We ran DFT-PBEsol on CdZnS2 (P3m1) (-1% biaxial strain in the (0001) plane) and found that its cell volume per atom is 21.6 Å³/atom. We ran MS-B86bl on Hf2S (P63/mmc) (+0.75% biaxial strain in the (0001) plane) and found that its cell volume per atom is 19.4 Å³/atom. When hafnium vanadium carbide (HfV₃C₄) (Pmm2, #25) is calculated with DFT-PBEsol, the cell volume per atom is 12.1 Å³/atom. We ran DFT (LDA) on RhCu₂In intermetallic (P4/mmm, #123) and found that its cell volume per atom is 13.6 Å³/atom. We ran HSE06+D3 on Mg2H2O3 (P-3m1) (-1% uniaxial strain along [11-20]) and found that its cell volume per atom is 8.3 Å³/atom. As measured, CaGe2O5 (P-1) has a volume of 11.35 Å³/atom (diffraction). When triclinic CaGe₂O₅ is calculated with PET-OMat-S (machine-learned potential), the cell volume per atom is 11.8 Å³/atom. When Cd3 Mg2 S3 Se2 (R3m, #160) (under biaxial strain of -1.5% in the (0001) plane) is calculated with DFT-HSE06, the cell volume per atom is 25.3 Å³/atom. We ran DFT-HSE06 on MgZr₂Al intermetallic (P4/mmm, #123) and found that its cell volume per atom is 20.4 Å³/atom. When Ti3S3Se2Te (P3m1) is calculated with DFT (LDA), the cell volume per atom is 19.8 Å³/atom. We ran PBEsol+D3(BJ) on magnesium cadmium zinc telluride (Mg₂CdZnTe₄) (R3m, #160) and found that its cell volume per atom is 31.0 Å³/atom. When lanthanum scandium indium oxide (LaScIn₂O₆) (R3̄, #148) (uniaxial strain ∥ [112̄0]: -1.6%) is calculated with r²SCAN+rVV10, the cell volume per atom is 14.9 Å³/atom. We ran DFT-PBEsol on KNaCdTe2 (I-4m2) and found that its cell volume per atom is 32.6 Å³/atom. We ran HISS+SOC on TiTa₂W intermetallic (P4/mmm, #123) and found that its cell volume per atom is 17.3 Å³/atom. We ran vdW-DF2 on C1 N3 Ti3 V1 (P4mm, #99) and found that its cell volume per atom is 10.0 Å³/atom. We ran DFT (LDA) on In3Ga2AsSb4 (R3m) (-1.5% uniaxial strain along [0001]) and found that its cell volume per atom is 29.9 Å³/atom. We ran r²SCAN+D3(BJ)-ATM on Li2Ga2S3Se (C2) and found that its cell volume per atom is 20.4 Å³/atom.